Co1 Ni3 (I4/mmm, tetragonal) by r2SCAN → elastic tensor component C12 191.1 GPa, elastic tensor component C13 183.0 GPa, elastic tensor component C33 300.9 GPa, elastic tensor component C44 148.1 GPa, maximum site-projected spin moment 1.964 μB, orbital contribution to the magnetic moment of the most magnetic element 0.082 μB; vs measured: Co1 Ni3 (alloy, Fm-3m): ordered moment = 1.9 μB (for Co, neutron diffuse scattering)
Pb4 S3 Se3 Sn2 (Cm, monoclinic), (100) plane strained biaxially by -1.5% by PET-OMAD-S (machine-learned potential) → volume per atom 26.2 Å^3/atom
As1 Bi1 Lu4 Sb2 (R3m, rhombohedral), R3m ordered phase, 30% dissimilar pairs by N12 (remark: doubtful: it includes the strain energy of another functional's geometry) → ΔEf -0.91 eV atom⁻¹
NiAs-type TiSe (P63/mmc) by r2SCAN+SOC → volume per atom 17.1 Å^3/atom; vs measured: volume = 17.06 Å³/atom (diffraction)
CoNi3Ge2 (P4mm), +2.4% biaxial strain in the (001) plane by PBEsol → near-Fermi-level density of states (DOS, window half-width ≈ 0.2 eV) 0.733 states/eV per atom, strain-induced change in total energy 10.31 meV/atom, average in-plane stress (σxx + σyy)/2 (tensile > 0) 5.626 GPa
Ir4 S3 Sb4 Te1 (R3, rhombohedral) by LDA → theoretical VBM–CBM gap 0.92 eV
Hg1 Mg5 S4 Se2 (P3m1, trigonal), -4.5% (11-20) biaxial strain, out-of-plane dimension fixed by MGGAC → strong-absorption edge at α = 10 × 10⁴ cm⁻¹ 4.470 eV, reflectance R at λ = 589 nm 13.61 %, refractive index n (λ = 589 nm) 2.169, absorption index k at 589 nm 0.000, refractive index n (λ = 193 nm) 2.890, absorption index k at 193 nm 0.702
MgZnAl4Se8 (R3m) by SOGGA → CBM effective mass 0.12 m_e
Ru1 Ti4 (R-3m, rhombohedral) by SCAN → volume per atom 15.7 Å^3/atom
Ba3 O9 Ti2 Zr1 (Pmm2, orthorhombic), (010) plane strained biaxially by +2% by r2SCAN (remark: doubtful) → hole effective mass mh* harmonically averaged over directions 1.409 m_e
Ba1 Cd1 Se4 Ti1 (P2₁/m, monoclinic), (100) plane strained biaxially by +1% by EV93 → hole effective mass mh* harmonically averaged over directions 1.267 m_e
Br4 Hg1 In1 (P-1, triclinic) by MACE-MPA-0+D3(BJ) (machine-learned potential) → ΔEf -0.93 eV atom⁻¹
Cd1 Cs1 Mg3 P3 (Pmm2, orthorhombic) by PBEsol → CBM effective mass 0.34 m_e
Ga2SbNAs2 (P3m1), on the lattice of Ga2AlNAs2 by r2SCAN → near-Fermi-level density of states (DOS, window half-width ≈ 0.4 eV) 0.356 states/eV per atom
NaCl (R3m) by HSE06 → CBM effective mass 0.48 m_e
Al1 Mn2 Si1 (I4/mmm, tetragonal), ISPIN = 1 by PBEsol → near-Fermi-level density of states (DOS, window half-width ≈ 0.4 eV) 1.433 states/eV per atom, energy relative to the FM-initialized state 60.12 meV per Mn atom